According to r2SCAN meta-GGA, Ba5Ca2 (space group C2/c) has a cell volume per atom of 59.2 Å^3/atom.

At the r2SCAN meta-GGA level, AmNa2S3 (space group C2/m) shows a cell volume per atom of 22.9 Å^3/atom.

According to r2SCAN meta-GGA, BaH9Mg2Rb3 (space group P-3m1) has a cell volume per atom of 17.3 Å^3/atom.

At the r2SCAN+rVV10 level, SrThAs2 (space group R-3m) shows a cell volume per atom of 29.3 Å^3/atom.

At the r2SCAN meta-GGA level, Ba3SrGa (space group C2/m) shows a cell volume per atom of 53.6 Å^3/atom.

At the r2SCAN meta-GGA level, CaCoZn (space group Cm) shows a cell volume per atom of 18.8 Å^3/atom.

At the r2SCAN meta-GGA level, F6Rb2TlY (space group P21/c) shows a cell volume per atom of 20.7 Å^3/atom.

According to r2SCAN+rVV10, Al4HgMnSe8 (space group P-4) has a cell volume per atom of 25.1 Å^3/atom.

At the r2SCAN meta-GGA level, Ce2Ni7 (space group P63/mmc) shows a cell volume per atom of 13.9 Å^3/atom. Experimentally, it has a volume of 14.39 Å³/atom (diffraction).

According to r2SCAN+rVV10, TiSiTe (space group P4/nmm) has a cell volume per atom of 20.1 Å^3/atom.

At the r2SCAN meta-GGA level, Ge3La2Pd4Y (space group P-4m2) shows a cell volume per atom of 20.9 Å^3/atom.

At the r2SCAN meta-GGA level, Hf3Mn2Pt (space group P4/mmm) shows a cell volume per atom of 16.4 Å^3/atom.

According to r2SCAN meta-GGA, AgIr2O6 (space group P-31m) has a cell volume per atom of 12.1 Å^3/atom.

According to r2SCAN meta-GGA, Sc5SbAs4 (space group I4/m) has a cell volume per atom of 21.5 Å^3/atom.

According to r2SCAN meta-GGA, BaCuZnGa (space group R3m) has a cell volume per atom of 23.6 Å^3/atom.

According to r2SCAN+rVV10, RbTlSe (space group P21/m) has a cell volume per atom of 36.6 Å^3/atom.